| Crystal | Space group | Case | Method | Remark | E<sub>f</sub> [eV per atom] | lab value |
|---|---|---|---|---|---|---|
| MgHgCl4 | P-4m2 | - | PBE+D3(BJ) | - | -1.30 | - |
| RhSBr | Pmmn | - | rev-vdW-DF2 | - | -0.62 | - |
| K<sub>2</sub>SnO<sub>2</sub> | Immm | - | AM05 | - | -1.13 | - |
| NaAsF<sub>4</sub> | R-3m | - | PET-MAD-S 1.6 (machine-learned potential) | - | -2.30 | - |
| ordered Cd<sub>0.2</sub>Hg<sub>0.8</sub>S | I-4m2 | - | GGA-PBEsol | - | -0.29 | - |
| ordered Sr<sub>0.5</sub>Ba<sub>0.5</sub>TiO<sub>3</sub> | Fm-3m | - | GGA-PBE | - | -3.11 | - |
| B1 MgTe | - | starting from the halite prototype | GGA-PBEsol | - | -0.83 | MgTe (P63mc): formation enthalpy -208 kJ/mol, or -1.08 eV/atom (powder, tabulated experimental enthalpy) |
| Fe<sub>2</sub>Co<sub>4</sub>InPb | R-3m | - | DFT-LDA | doubtful: it includes the strain energy of another functional's geometry | 0.25 | - |